Computed values

When B1 N2 Na3 (P21/c) is measured, the volume is 13.87 Å³/atom (diffraction). We ran r2SCAN on monoclinic B1 N2 Na3 (space group P2_1/c) and found that its volume is 14 Å³/atom.
When SrCa2(CO3)3 (space group P31c) is calculated with r2SCAN, the net magnetic moment is 0.0 μB/atom.
When hexagonal B1 Co3 La1 Si1 (space group P6/mmm) is calculated with r2SCAN, the density is 7.74 g/cm³, the energy above competing phases is 55 meV/atom, the cohesive energy is 5.23 eV/atom and the states at Fermi level is 0.33 per eV per atom.
As measured, CaMoO3 (Pnma) has a density of 5.171 g/cm³ (perovskite type, X-ray cell volume). When perovskite CaMoO3 is calculated with r2SCANh, the calculated least direct gap is 1.04 eV, the density is 5.17 g/cm³ and the energy above competing phases is 18 meV/atom.
We ran r2SCAN on rhombohedral N8 Ti3 Y5 (space group R-3m) and found that its net magnetic moment is 0.0 μB/atom.
When orthorhombic Ga1 Ge3 Ni2 (space group C222_1) is calculated with r2SCAN, the formation energy is -0.2 eV/atom.
When CaTi2SnO6 (space group Amm2) is calculated with HSE06, the calculated least direct gap is 2.99 eV, the density is 4.51 g/cm³ and the energy above competing phases is 44 meV/atom.
When orthorhombic LaYO3 (space group Pnma) is calculated with r2SCAN, the net magnetic moment is 0.0 μB/atom.
When tetragonal As4 Be1 Mg1 Si2 (space group I-4) is calculated with r2SCAN, the net magnetic moment is 0.0 μB/atom.
We ran r2SCAN on rhombohedral Co2 Fe15 Nd2(10-11) surface (space group R-3m) and found that its work function is 3.6 eV.
When tetragonal Hg1 Rb2 Se4 Sn1 (space group I-42m) is calculated with r2SCAN, the shear modulus is 12 GPa and the Young's modulus is 30 GPa.
We ran diffusion Monte Carlo on cohesion (with LDA's fixed nodes, against r2SCAN+rVV10) on triclinic Sr2 Te3 (space group P-1) and found that its correction by diffusion Monte Carlo to the cohesive energy is -0.12 eV per atom.
Measurements on YP (Fm-3m) find a formation enthalpy of -73.7 kcal/mol, or -1.6 eV/atom (NaCl type). When B1 YP is calculated with r2SCAN, the formation energy is -1.9 eV/atom.
We ran r2SCAN on tetragonal Ba1 P2 Pd2 (space group P4/mmm) and found that its net magnetic moment is 0.0 μB/atom.
When hexagonal Nb4 S8 Ti1(0001) surface (space group P6_3/mmc) is calculated with r2SCAN+rVV10, the work function is 3.9 eV.
When Mn2FeGa3 (space group C2/m) is calculated with r2SCAN, the largest atomic moment is 3.42 μB, the magnetisation is 0.00 T, the size of the spin polarisation at Fermi level is 0.00 % and the lead of parallel spins over the best other order is -57 meV per magnetic atom.
Experiment gives Mg2Al4Si5O18 (Cccm) a shear modulus of 54 GPa (cordierite) and a Young's modulus of 132 GPa (cordierite). We ran r2SCAN on Mg2Al4Si5O18 (space group Cccm) and found that its shear modulus is 54 GPa and its Young's modulus is 144 GPa.
We ran r2SCAN on Hf3SiO8 (space group I-42m) and found that its volume is 11 Å³/atom.
We ran r2SCAN on tetragonal Pd1 Sn3 Sr1 (space group I4mm) and found that its density is 6.94 g/cm³, its energy above competing phases is -15 meV/atom, its cohesive energy is 3.73 eV/atom and its states at Fermi level is 0.36 per eV per atom.
When MoCoAs (space group Pnma) is calculated with r2SCAN, the bulk modulus is 216 GPa.
When Sc2C (space group P-3m1) is calculated with r2SCAN, the formation energy is -0.6 eV/atom.
We ran HSE06 on CaAl2Si2-type BaMg2As2 and found that its calculated least direct gap is 2.16 eV.
When CoNb2O6 (space group P42/mnm) is calculated with HSE06, the calculated least direct gap is 3.10 eV.
We ran r2SCAN on the (10-11) surface of FeGa (space group R-3m) and found that its surface energy is 1.5 J/m2.
When SiAs4Se8 (space group F-43m) is calculated with derived from diffusion Monte Carlo on cohesion (with LDA's fixed nodes) and from the RPA on formation and cohesion (on r2SCAN's orbitals), the shortfall of the RPA's cohesive energy is 0.08 eV per atom.
We ran r2SCAN on the (21-30) surface of Zr2Fe3Si (space group P63/mmc) and found that its work function is 3.9 eV.
When rhombohedral Al2 S3 (space group R-3c) is calculated with r2SCAN, the volume is 17 Å³/atom.
When inverse spinel NiAl2O4(013) surface (space group Imma) is calculated with r2SCAN+U (remark: may be polar), the surface energy is 1.8 J/m2.
We ran HSE06 on orthorhombic Ba4 Fe1 Nb1 O8 (space group Cmmm) and found that its volume is 16 Å³/atom.
Experiment gives NaAsS2 (P21/c) a density of 2.86 g/cm³ (monoclinic, directly measured density). When NaAsS2 (space group P21/c) is calculated with r2SCAN+rVV10, the density is 2.96 g/cm³, the energy above competing phases is -43 meV/atom and the cohesive energy is 3.30 eV/atom.
When hexagonal Cu2 Li1 Sn1 (space group P6_3/mmc) is calculated with r2SCAN, the net magnetic moment is 0.0 μB/atom.
When chalcopyrite NaPN2 (space group I-42d) is calculated with AMSET (on r2SCAN's bands), the mobility of electrons in the cell is 33.9 cm²/(V s) and the mobility of holes in the cell is 7.5 cm²/(V s).